Calculated properties

formula; space group; system; functional; theoretical minimum direct band gap [eV]; lab value
M-yttrium tantalate; C2/c, monoclinic; -; HSE03; 5.646; band gap 5.0 eV (transmittance)
ZnIn2TiO6 (zinc indium titanium oxide); R3, rhombohedral; -; r²SCAN; 3.161; -
MgZn2S2Se; I-4m2, tetragonal; +0.75% [110]/[001] shear strain; HSE06; 3.162; -
HfSn3S8 (hafnium tin sulfide); R-3m, rhombohedral; -; optB86b-vdW; 0.788; -
alpha-silicon nitride; P31c, trigonal; -; HSE06; 6.203; optical gap 5.6 eV (powder, diffuse reflectance edge)
KScS2; P-3m1; -; r²SCAN; 2.672; -
Rb2Au2HfS4 (rubidium gold hafnium sulfide); C222, orthorhombic; at the lattice parameters of Rb2Ag2HfS4; HSE06; 2.258; -
Sb2ScAlO6; R3m; +2.25% shear strain between [1-100] and [0001]; HSE06; 4.463; -